First-principles data

| Compound | Space group | Case | Theory | Remark | Volume [Å³ per atom] | expt. |
|---|---|---|---|---|---|---|
| AgCeGe | P6₃mc, no. 186 | - | PET-OMat-S (machine-learned potential) | - | 23.1 | volume 22.98 Å³/atom (diffraction) |
| Al₂Pd₄CaSr | P2₁/m, no. 11 | 2/2 superlattice | DFT-PBEsol | - | 20.5 | - |
| Al₂YLaO₆ | P4/mmm, no. 123 | 2/2 superlattice | SevenNet-l3i5 (machine-learned potential) | - | 10.7 | - |
| WTi | Pm-3m, no. 221 | - | PET-MAD-S 1.6 (machine-learned potential) | - | 16.0 | - |
| TiTaRuNi3 | R3m | - | hybrid DFT (HSE06) | - | 13.1 | - |
| InScTeSe | Pc, no. 7 | 2/2 superlattice | PET-OMat-S (machine-learned potential) | - | 28.5 | - |
| Pt₂Co₂Ru₂NbTa | Pmmm, no. 47 | 2/2 superlattice | DFT (r2SCAN) | - | 14.0 | - |
| NiTi₂ZrSi₄ | Pm, no. 6 | - | DFT-PBEsol | - | 15.1 | - |
| InV₂C | P6₃/mmc, no. 194 | - | DFT-PBEsol | - | 13.0 | - |
| CdAgNaSeS | P3m1, no. 156 | 1/1 superlattice | hybrid DFT (HSE06) | - | 23.3 | - |
| VMoMnGe | F-43m | - | PET-OMat-S (machine-learned potential) | not the ground state | 13.7 | - |
| Y3TiO | Pm-3m | - | MACE-MPA-0 (machine-learned potential) | - | 22.2 | - |
| MgSiN₂ | Cm, no. 8 | - | PET-OMAD-S+D3(BJ) (machine-learned potential) | - | 10.5 | - |
| Ba3Sr3Sn2O2 | R-3m | 1 + 1 superlattice | DFT (LDA) | - | 27.9 | - |
| TiZrMg₂O₆ | R3, no. 146 | 2/2 superlattice | hybrid DFT (HSE06) | - | 10.8 | - |
| PtNiCo₂La₂ | Pmna, no. 53 | 2/2 superlattice | PET-OMat-S (machine-learned potential) | - | 20.3 | - |
| RhCoZr₄ | P4/nmm, no. 129 | 2/2 superlattice | MACE-MPA-0 (machine-learned potential) | - | 19.1 | - |
| Sn₃Te | P4/mmm, no. 123 | - | rMS-RPBEl | - | 29.9 | - |
| In₃Au₂ | P-3m1, no. 164 | - | PET-MAD-S 1.6 (machine-learned potential) | - | 23.2 | - |
| MgSrPH | P-6m2, no. 187 | - | hybrid DFT (HSE06) | doubtful: the cell's symmetry or starting geometry may have kept it from a lower structure | 18.4 | - |
| antifluorite Mg₂C | - | - | DFT-PBEsol | - | 13.3 | - |
| Mg2ZnCdSSe3 | Cm | 2 + 2 superlattice | DFT-PBEsol | - | 24.8 | - |
| CuAgIn2Te4 | Pm | 2 + 2 superlattice | optB88-vdW | - | 34.2 | - |
| ordered Hf₀.₅Ti₀.₅S₂ | P-6m2, no. 187 | 1/1 superlattice | r²SCAN+D3(BJ) | - | 20.7 | - |
| PtZrSi₂ | Cmcm, no. 63 | - | DFT (r2SCAN) | - | 16.4 | - |
| Al₂Ru₃Ti | Cmmm, no. 65 | - | DFT (r2SCAN) | - | 13.7 | - |
| NiCuO₂ | Pmmm, no. 47 | 1/1 superlattice | DFT (r2SCAN) | - | 10.2 | - |
| beta-MoGe₂ | - | - | r²SCAN+SOC | - | 15.0 | MoGe2 (Pnma): volume 15.65 Å³/atom (diffraction) |
| HfZrGe2 | P21/m | 4 + 4 superlattice | SevenNet-l3i5 (machine-learned potential) | - | 18.8 | - |
| Hf2MnNi2 | Immm | - | DFT-PBEsol | - | 14.9 | - |
| ZrTiO4 | P21/m | 4 + 4 superlattice | DFT (r2SCAN) | - | 12.9 | - |
| RuTi | P4/nmm, no. 129 | - | DFT (r2SCAN) | - | 15.0 | RuTi (Pm-3m): volume 14.47 Å³/atom (diffraction) |